Computed values

Crystal & Symmetry & System & Method & Remark & Result & measured \\
\hline
Pb$_2$KF$_5$ & I4/mmm, no. 139 & - & r2SCAN+rVV10 & - & formation energy -2.7 eV/atom & - \\
GeV$_5$C$_5$Sn & Pmm2, no. 25 & - & PBEsol & - & volume 13 Å³/atom & - \\
Nb$_4$Ta$_2$As$_3$Sb$_3$ & Cm, no. 8 & - & SOGGA & - & density of states within about 0.4 eV of the Fermi level 0.337 states/eV per atom & - \\
cubic perovskite NiTlF$_3$ & - & - & r2SCAN & not the ground state & shear modulus (Hill average) 40.15 GPa; Young's modulus (Hill average) 105.1 GPa; elastic constant C11 148.5 GPa; elastic constant C12 62.91 GPa; elastic constant C44 38.46 GPa; largest spin moment on one atom 1.792 μB & - \\
Cu4Hf2Te5S & Cm & - & SCAN+rVV10 & - & calculated smallest direct gap 0.476 eV & - \\
CrCuO$_4$ & Cmcm, no. 63 & +0.8% [100] uniaxial strain & PBEsol & - & net magnetic moment 0.2 μB/atom & - \\
Ga$_3$V$_2$Ti & Cmmm, no. 65 & - & r2SCAN+D3(BJ) & - & density of states within about 0.2 eV of the Fermi level 0.461 states/eV per atom & - \\
CaRuCuSi2 & I-4m2 & -1% biaxial strain in the (001) plane & r2SCAN & - & volume 16 Å³/atom & - \\
RuScCs$_2$O$_6$ & Fm$\bar{3}$m, no. 225 & - & MACE-MPA-0 (machine-learned potential) & - & lowest optical phonon at the zone centre (negative if imaginary) 66.67 cm⁻¹ & - \\
Ta2FeCu & P4/mmm & - & PBEsol & - & volume 14 Å³/atom & - \\
BiScO$_3$ & Cc, no. 9 & -0.75% [001] uniaxial strain & B3PW91 & - & calculated smallest direct gap 4.275 eV & - \\
In$_4$P$_2$NSb & Pmm2, no. 25 & - & PET-OMat-S (machine-learned potential) & - & bulk modulus 56 GPa & - \\
matlockite-type BaFI & P4/nmm & - & LDA & - & volume 27 Å³/atom & volume 28.74 Å³/atom (diffraction) \\
Fe4PtPdNi2 & Cmmm & - & MACE-MPA-0 (machine-learned potential) & - & shear modulus (Hill average) 72.32 GPa; Young's modulus (Hill average) 190.6 GPa; Poisson's ratio (Hill average) 0.318; longitudinal speed of sound in a polycrystal 5.104 km/s; transverse speed of sound in a polycrystal 2.639 km/s; elastic Debye temperature 375.6 K & - \\
GaInZn$_8$Ti$_{10}$ & I4/mmm, no. 139 & - & SG4 & - & density of states within about 0.4 eV of the Fermi level 0.969 states/eV per atom & - \\
HfPdCu & I4mm & - & SevenNet-l3i5 (machine-learned potential) & - & shear modulus (Hill average) 37.79 GPa; Young's modulus (Hill average) 104.8 GPa; elastic constant C11 169.4 GPa; elastic constant C12 148.6 GPa; elastic constant C13 124.1 GPa; elastic constant C33 266.9 GPa & - \\
C$_7$H$_3$IN$_4$ & P2$_1$, no. 4 & - & r2SCAN+D3(BJ) & - & volume 13 Å³/atom & volume 13.22 Å³/atom (100 K, diffraction) \\
RuPbO$_3$ & P6$_3$/mmc, no. 194 & - & HSE06 & - & calculated band gap 0.0 eV & - \\
anti-CdCl2-type Cs$_2$O & - & +1.5% equibiaxial strain in (0001) & PET-OMat-S (machine-learned potential) & - & energy relative to the unstrained cell 1.167 meV/atom; mean in-plane stress, positive in tension 0.339 GPa & - \\
Cd$_5$Sr & F$\bar{4}$3m, no. 216 & - & LDA & without LO-TO splitting & highest zone-center phonon frequency 215 cm-1 & - \\
Cu3In2 & P-3m1 & - & r2SCAN & - & formation energy 0.0 eV/atom & - \\
MgSnPbTe$_3$ & C2, no. 5 & - & mBJ & - & calculated band gap 0.5 eV & - \\
Y2CoNi3Si4 & P-4m2 & +1.5% biaxial strain in the (100) plane, other dimensions held & PBEsol & - & net magnetic moment 0.1 μB/atom & - \\
Mo$_6$ZrP$_4$ & P$\bar{6}$m2, no. 187 & - & HSE06 & - & calculated band gap 0.0 eV & - \\
VNa$_2$S$_2$F & C2/m, no. 12 & +3.38% shear, axes [010] and [100] & r2SCAN & - & net magnetic moment 0.0 μB/atom & - \\
HfSc$_2$Ba$_3$O$_9$ & P$\bar{3}$m1, no. 164 & under biaxial strain of +1% in the (0001) plane, other dimensions fixed & r2SCAN & - & mean distance to the nearest neighbour 2.262 Å; shortest distance from Sc to its first shell of neighbours 2.108 Å; longest distance from Sc to its first shell of neighbours 2.128 Å & - \\
SnS & P6$_3$mc, no. 186 & - & HSE06 & - & calculated smallest direct gap 1.131 eV & SnS (orthorhombic, Pnma): smallest direct gap 1.3 eV \\
CrCsP$_2$S$_7$ & C2, no. 5 & - & r2SCAN+rVV10 & doubtful: it includes the strain energy of another functional's geometry & formation energy -0.8 eV/atom & - \\
alpha-N & Pa$\bar{3}$, no. 205 & +2.25% shear, axes [001] and [110] & DD-r2SCANH & - & calculated smallest direct gap 14.55 eV & N2 (Pa-3): optical gap 8.5 eV (film, 6 K, VUV absorption) \\
trigonal Ga$_2$FeS$_4$ & - & ferromagnetic configuration & SOGGA11 & - & density of states within about 0.4 eV of the Fermi level 0.525 states/eV per atom; spin polarisation near the Fermi level -59.18 %; largest spin moment on one atom 3.334 μB & - \\
Co6Ni2SiGe3 & P3m1 & - & PBEsol & - & net magnetic moment 0.0 μB/atom & - \\
Cd$_4$RhLa$_2$Ge$_2$ & I4/mmm, no. 139 & - & HSE06 & doubtful: it includes the strain energy of another functional's geometry & formation energy -0.5 eV/atom & - \\